Calculated properties

MgZn2O3 (space group Imm2, orthorhombic) | PW91 (remark: doubtful: it includes the strain energy of another functional's geometry) | formation energy from the elements -2.04 eV atom⁻¹
MoO3, two-dimensional crystal, both in-plane lattice constants changed by +1% | DFT (r2SCAN) (remark: doubtful) | theoretical band gap Eg 2.35 eV
Sr2TiSnO6 (space group P4/m), -0.75% biaxial strain in the (110) plane | rigid-ion Morse (force field) (remark: doubtful) | strain energy per atom 1.320 meV per atom | mean in-plane normal stress in the tension-positive convention -2.242 GPa
HfSeTe, two-dimensional crystal, both in-plane lattice constants changed by +1.2% | PET-OMat-S (machine-learned potential) | strain energy per atom 2.352 meV per atom | mean in-plane stress (σxx + σyy)/2 (negative in compression) 0.715 N/m
Ta2Al3C4 (space group P6_3/mmc, hexagonal), pressure: 5 GPa | DFT (PBEsol) | near-Fermi-level density of states (DOS, window half-width ≈ 0.4 eV) 0.138 states/eV per atom
W4Se7Te (space group P3m1, trigonal), +3% (0001) biaxial strain | DFT (PBE) | theoretical lowest direct bandgap 0.815 eV
Mn4Hf2Si3Ge (space group Pma2, orthorhombic) | DFT (PBE) | cell parameter a 5.089 Å | lattice parameter b 7.157 Å | c-axis lattice parameter 7.567 Å
Ta2O5 (space group Cmmm, orthorhombic), +3% (001) biaxial strain | HSE06@PBE | theoretical band gap Eg 3.89 eV; vs measured: unstrained Ta2O5 (Amm2): band gap 4.0 eV (powder, diffuse reflectance)
SnSi3C2Ge2 (space group Pm), -1.6% biaxial strain in the (010) plane | DFT (r2SCAN) | cell parameter a 5.017 Å | lattice parameter b 3.622 Å | c-axis lattice parameter 7.132 Å | density 4.770 g cm⁻³ | average distance from each atom to its closest neighbor 2.028 Å | shortest bond length from Sn to its first coordination sphere 2.212 Å
Mg2Cd3HgTe6 (space group Cm, monoclinic) | DFT (PBE) | theoretical lowest direct bandgap 0.776 eV
ScBi2GaO6 (space group R-3) | mBJ | orientationally averaged effective hole mass (harmonic average) 2.622 m_e
WMoSe3Te (space group P3m1, trigonal) | PET-OMAD-S+D3(BJ) (machine-learned potential) | average volume per atom 19.8 Å³ per atom